Calculated properties

Within DFT (LDA), orthorhombic CaO₃ (space group Aea2) is found to have a lowest ω_opt(Γ) (< 0 if imaginary) of 79.91 1/cm, an ε∞ (isotropic average) of 3.407 and a directionally averaged long-wavelength refractive index of 1.846.

Within DFT-PBEsol, tetragonal AlK₂H₅ (space group P4/mmm) is found to have a lowest ω_opt(Γ) (< 0 if imaginary) of 103.2 1/cm, an ε∞ (isotropic average) of 3.080, a directionally averaged long-wavelength refractive index of 1.755 and an optical birefringence (extraordinary minus ordinary) of 0.122.

Mo2Pd5Ir (space group Amm2) (+2.25% shear strain between [100] and [001]) was studied in DFT-PBEsol, where its lowest ω_opt(Γ) (< 0 if imaginary) equals 80.46 1/cm.

Within DFT-r2SCAN, monoclinic InGaBAlP₄ (space group Pm) (-1.2% axial strain in the [001] direction) is found to have a lowest ω_opt(Γ) (< 0 if imaginary) of 67.54 1/cm.

Within DFT-PBEsol, orthorhombic Hg₂SnSe₂Te (space group Imm2) is found to have a lowest ω_opt(Γ) (< 0 if imaginary) of 26.34 1/cm.

Within DFT-r2SCAN, tetragonal SbSO (space group I4/mmm) (-1% axial strain in the [110] direction) is found to have a lowest ω_opt(Γ) (< 0 if imaginary) of -103.4 1/cm.

tetragonal Zn₂SSe (space group I-42d) ((110) plane strained biaxially by -1%) was studied in DFT-HSE06, where its lowest ω_opt(Γ) (< 0 if imaginary) equals 79.44 1/cm.

In experiments on AlLaO3 (R-3c), the thermal conductivity is 0.32 W/(cm K), or 32 W/(m K) (single crystal, substrate at superconducting YBCO bolometer operating temperature), the thermal conductivity is 11.5 W/(m K) (295 K, dc heated bar) and the thermal conductivity is 9 W/(m K) (295 K). Within DFT-PBEsol, rhombohedral AlLaO₃ is found to have a lowest ω_opt(Γ) (< 0 if imaginary) of 28.16 1/cm, a lattice thermal conductivity (κxx + κyy + κzz)/3 at 300 K of 8.140 W/(m·K), a κL (⊥ c, 300 K) of 7.436 W/(m·K), a c-axis lattice thermal conductivity at 300 K of 9.548 W/(m·K) and a lattice thermal conductivity (κxx + κyy + κzz)/3 at 300 K with one isotope per element of 8.148 W/(m·K).

tetragonal Zr₂Pd (space group I4/mcm) was studied in DFT-HSE06, where its lowest ω_opt(Γ) (< 0 if imaginary) equals 108.3 1/cm.

Within MACE-MPA-0 (machine-learned potential), orthorhombic Ru₂ZnMo₃V₆ (space group Immm) is found to have a lowest ω_opt(Γ) (< 0 if imaginary) of 131.0 1/cm.

Within PET-OMAD-S (machine-learned potential), InAl2P2Sb (space group P3m1) is found to have a lowest ω_opt(Γ) (< 0 if imaginary) of 58.71 1/cm, a lattice thermal conductivity (κxx + κyy + κzz)/3 at 300 K of 8.678 W/(m·K), a κL (⊥ c, 300 K) of 11.39 W/(m·K), a c-axis lattice thermal conductivity at 300 K of 3.264 W/(m·K) and a lattice thermal conductivity (κxx + κyy + κzz)/3 at 300 K with one isotope per element of 8.686 W/(m·K).

tetragonal Au₂RuCo (space group I-4m2) (keeping the RuRhAu₂ lattice) was studied in HSE12s (remark: doubtful: the result may have an error that comes from the set-up or the analysis), where its lowest ω_opt(Γ) (< 0 if imaginary) equals 119.1 1/cm.